LDA predicts that spinel CdCr2S4 (space group #227) has a largest atomic spin magnetic moment of 2.726 μB. Experiment gives it an ordered moment of 3 μB (normal cubic spinel, single crystal, for Cr, 2 K, SQUID magnetometry).

SCAN predicts that EuTiO3 (space group Pm-3m) has a largest atomic spin magnetic moment of 6.537 μB.

PBE+U gives EuNb4O16Ta2 (space group #38) a largest atomic spin magnetic moment of 6.690 μB.

r2SCAN gives Ca2F6OV (space group #9) a largest atomic spin magnetic moment of 1.040 μB.

PBE predicts that MnTe3Zn2 (space group #8) (-1.6% uniaxial strain along [100]) has a largest atomic spin magnetic moment of 4.137 μB, an elastic strain energy of 1.196 meV atom⁻¹ and a uniaxial normal stress (compression negative) of -0.799 GPa.

r2SCAN gives O2V (space group #62) a largest atomic spin magnetic moment of 1.108 μB.

r2SCAN gives KMnO3Rb2 (space group #12) a largest atomic spin magnetic moment of 3.530 μB.

PBE predicts that cubic Co3O4 (+3.6% shear strain between [001] and [110]) has a largest atomic spin magnetic moment of 2.165 μB, an elastic strain energy of 3.461 meV atom⁻¹ and a tangential stress of 3.234 GPa. In the lab, unstrained Co3O4 (Fd-3m) shows an ordered moment of 3.25 μB (for Co, 4.2 K, Co2+ site).

PBEsol gives BiFeTa2O8 (space group Cm) (-1% uniaxial strain along [010]) a largest atomic spin magnetic moment of 3.971 μB, an elastic strain energy of 1.161 meV atom⁻¹ and a uniaxial normal stress (compression negative) of -2.765 GPa.

PBE gives Mn2Pt3Si2 (space group #55) a largest atomic spin magnetic moment of 3.790 μB.

rSCAN predicts that Co4Fe5Ni (space group #166) (+2.25% biaxial strain in the (0001) plane) has a largest atomic spin magnetic moment of 3.033 μB.

PBEsol gives Ag2AlCo (space group #156) (+1.5% uniaxial strain along [11-20], other dimensions held) (remark: doubtful) a largest atomic spin magnetic moment of 1.142 μB.

PBE+U predicts that F6Li2Mn (space group #136) has a largest atomic spin magnetic moment of 2.562 μB.

PBE+U predicts that EuGaPt (space group #62) has a largest atomic spin magnetic moment of 6.730 μB.

r2SCAN predicts that HfNb2O8Ti (space group #35) has a largest atomic spin magnetic moment of 0.464 μB.

revPBE predicts that MnO4Sn (space group #65) has a largest atomic spin magnetic moment of 2.582 μB.

r2SCAN gives TiCu3O4 (space group P2/m) (at 3 GPa) a largest atomic spin magnetic moment of 0.618 μB.

r2SCAN gives Fe2HgN2O8 (space group Fddd) a largest atomic spin magnetic moment of 3.650 μB.

LDA gives CaMn2Si4O12 (space group C2) a largest atomic spin magnetic moment of 3.564 μB.

HSEsol gives cubic NiO (remark: not the ground state) a largest atomic spin magnetic moment of 1.728 μB. When it is measured, the ordered moment is 1.77 μB (for Ni).

r2SCAN gives Li2MnO7V2 (space group #63) a largest atomic spin magnetic moment of 4.490 μB.

PBEsol gives CuF12FePt2 (space group #2) a largest atomic spin magnetic moment of 3.886 μB.

LDA gives MnO3Zn (space group #155) (-1.5% biaxial strain in the (0001) plane) a largest atomic spin magnetic moment of 2.462 μB.

r2SCAN+rVV10 gives AgFeO2 (space group #63) (+3% uniaxial strain along [100], other dimensions held) a largest atomic spin magnetic moment of 3.922 μB.

PBE predicts that CdCo3O4 (space group #156) (remark: not the ground state) has a largest atomic spin magnetic moment of 2.365 μB.

PBE+U gives AgCrSe2 (space group R3m) (+1% biaxial strain in the (0001) plane) a largest atomic spin magnetic moment of 3.420 μB, an elastic strain energy of 1.112 meV atom⁻¹ and an average in-plane normal stress (+ tensile, − compressive) of 0.819 GPa. When unstrained AgCrSe2 (R3m) is measured, the ordered moment is 2.7 μB (for Cr, neutron diffraction).

r2SCAN predicts that CuMnMo2O8 (space group #2) has a largest atomic spin magnetic moment of 4.390 μB.

PBE+U gives Ni3SiO5 (space group P4/nmm) a largest atomic spin magnetic moment of 1.790 μB.

rev-vdW-DF2 gives Br2Cr2OSe (space group #25) (on the lattice of Cr2OSBr2) a largest atomic spin magnetic moment of 3.031 μB.

PBE gives MnI2 (space group C2/m) a largest atomic spin magnetic moment of 4.247 μB. In experiments on MnI2 (trigonal, P-3m1), the ordered moment is 4.6 μB (for Mn, 1.3 K).

rSCAN predicts that H2NiO2 (space group #164) (at 1 GPa) has a largest atomic spin magnetic moment of 1.658 μB. As measured, H2NiO2 (beta, brucite type, P-3m1) at ambient pressure has an ordered moment of 2 μB (powder, for Ni, neutron diffraction).

LDA gives O6PbRu2Zr (space group #123) a largest atomic spin magnetic moment of 0.002 μB.